AlB2-type HfB2 (space group P6/mmm), +2% strain applied along the [0001] axis by PBEsol → volume 9.9 Å³ per atom; vs lab value: unstrained HfB2 (P6/mmm): volume 9.90 Å³/atom (diffraction)